Within HSE06, a neutral Ga-on-Pd antisite defect in tetragonal Ga1 La1 N1 Pd1 in P4/nmm (32-atom simulation cell) is found to have a DOS within ~0.4 eV of EF of 0.255 states/eV per atom. hexagonal Fe6 Ga1 Ge1 in P-6m2 was studied in optB88-vdW, where its DOS within ~0.4 eV of EF equals 0.827 states/eV per atom, its spin polarisation near the Fermi level equals -8.24 % and its max. atomic spin moment ms equals 2.095 μ_B. Within HSE06, a Cl atom occupying a Te lattice site in orthorhombic S1 Sc1 Te1 in Cmcm (1 of 12 replaced) is found to have a DOS within ~0.4 eV of EF of 0.146 states/eV per atom. Within r2SCAN, Cd substituting for Ag (site 2 of 2) in CrAu12Ag3 in P4/mmm (1 in 6) is found to have a DOS within ~0.4 eV of EF of 0.315 states/eV per atom, a spin polarisation near the Fermi level of 4.30 %, a cell spin magnetic moment of 8.871 μ_B and a max. atomic spin moment ms of 3.993 μ_B. A Ni atom occupying a Zn lattice site (6-fold site) in rhombohedral Au6 Sn1 Zn8 in R-3 (1 of 16 replaced) was studied in BEEF-vdW, where its DOS within ~0.4 eV of EF equals 0.318 states/eV per atom. monoclinic Ir2 La2 Ni1 in C2/m was studied in PBEsol, where its DOS within ~0.4 eV of EF equals 0.664 states/eV per atom. Zn substituting for Au (site 1 of 3) in Y4Au3Al in Pmm2 (1 in 12) was studied in HISS, where its DOS within ~0.4 eV of EF equals 0.616 states/eV per atom. Within HSEsol, Hf2Mo3Si4 in P21/c is found to have a DOS within ~0.4 eV of EF of 0.438 states/eV per atom. Within vdW-DF-cx, monoclinic I2 O1 Y2 in C2/m is found to have a DOS within ~0.4 eV of EF of 0.530 states/eV per atom. Within HSE06, Pt substituting for Pd in V7Pd in I4/mmm (1 in 4) is found to have a DOS within ~0.4 eV of EF of 0.634 states/eV per atom. Within mBEEF, a neutral Ge interstitial in SnGe11 in Pmm2 (24-atom cell) is found to have a DOS within ~0.4 eV of EF of 0.255 states/eV per atom. Within MS-B86bl, orthorhombic B4 Ir4 Rh1 Y2 in Fmmm is found to have a DOS within ~0.4 eV of EF of 0.260 states/eV per atom. Within r2SCAN, a neutral W-on-Li antisite defect in trigonal F6 Li2 W1 in P-31m (27-atom simulation cell) is found to have a DOS within ~0.4 eV of EF of 0.723 states/eV per atom. Experimentally, Mg1 O4 V2 (I41/amd) has an ordered moment of 0.7 μB (for V, neutron diffraction). Within optB88-vdW, tetragonal Mg1 O4 V2 in I4₁/amd (remark: not the ground state) is found to have a DOS within ~0.4 eV of EF of 0.636 states/eV per atom, a spin polarisation near the Fermi level of 77.55 % and a max. atomic spin moment ms of 1.750 μ_B. Within PBEsol, a neutral Ni-site vacancy (site 2 of 4) in monoclinic Ag1 Au1 In6 Ni4 in P2/m (36-atom simulation cell) is found to have a DOS within ~0.4 eV of EF of 0.471 states/eV per atom. tetragonal Al1 Co2 U2 in P4/mbm was studied in r2SCAN, where its DOS within ~0.4 eV of EF equals 1.890 states/eV per atom. Within HISS, a Bi atom occupying a Ta lattice site (site 4 of 4) in a sheet of Se10 Ta4 W1 (1 of 8 replaced) is found to have a DOS within ~0.4 eV of EF of 0.238 states/eV per atom. Within vdW-DF3-opt1, a neutral Ga vacancy in Sc4Ru2NiGa in R-3m (32-atom cell) is found to have a DOS within ~0.4 eV of EF of 0.560 states/eV per atom. Within PBEsol, a neutral P-site vacancy (site 3 of 4) in triclinic Cr1 P4 Si4 in P1 (36-atom simulation cell) is found to have a DOS within ~0.4 eV of EF of 0.248 states/eV per atom, a spin polarisation near the Fermi level of -66.38 %, a cell spin magnetic moment of 9 μ_B and a max. atomic spin moment ms of 2.315 μ_B. Within MGGAC, a neutral Sb-site vacancy in rhombohedral C1 Nb2 Sb1 in R-3m (28-atom simulation cell) is found to have a DOS within ~0.4 eV of EF of 0.633 states/eV per atom. Within HSE12s, BaPtMnGa in Cm is found to have a DOS within ~0.4 eV of EF of 0.426 states/eV per atom, a spin polarisation near the Fermi level of 4.61 % and a max. atomic spin moment ms of 4.463 μ_B. Within r2SCAN, Sc3Hf5P8 in R-3m is found to have a DOS within ~0.4 eV of EF of 0.339 states/eV per atom. A neutral Ba vacancy in Ba2LaCo2TaO8 in P4/mmm (28-atom cell) was studied in PBEsol, where its DOS within ~0.4 eV of EF equals 0.499 states/eV per atom, its spin polarisation near the Fermi level equals -72.39 %, its cell spin magnetic moment equals 10.98 μ_B and its max. atomic spin moment ms equals 2.196 μ_B. A neutral Au-on-Ga antisite defect (4-fold site) in tetragonal Au4 Ca2 Ga3 Mg1 in P-4m2 (30-atom simulation cell) was studied in HSE03, where its DOS within ~0.4 eV of EF equals 0.379 states/eV per atom.